Computed values

According to EAM (force field), AgCu₂Al₄ in R-3m, no. 166 (at 2 GPa) has a V/N of 15 Å^3/atom.
According to MACE-MPA-0+D3(BJ) (machine-learned potential), CuH4WNTe4 in I-4 has a formation enthalpy of -0.2 eV atom⁻¹.
At the PBEsol level, MgAuZn₂Ge in I4mm, no. 107 shows a softest optical mode frequency at q = 0 (negative if unstable) of 71.44 cm-1.
As measured, unstrained CuInS2 (I-42d) has a volume of 21.04 Å³/atom (diffraction). According to r²SCAN+D3(BJ), CuAu-type copper indium sulfide (+1.6% biaxial strain in the (001) plane) has a V/N of 21 Å^3/atom.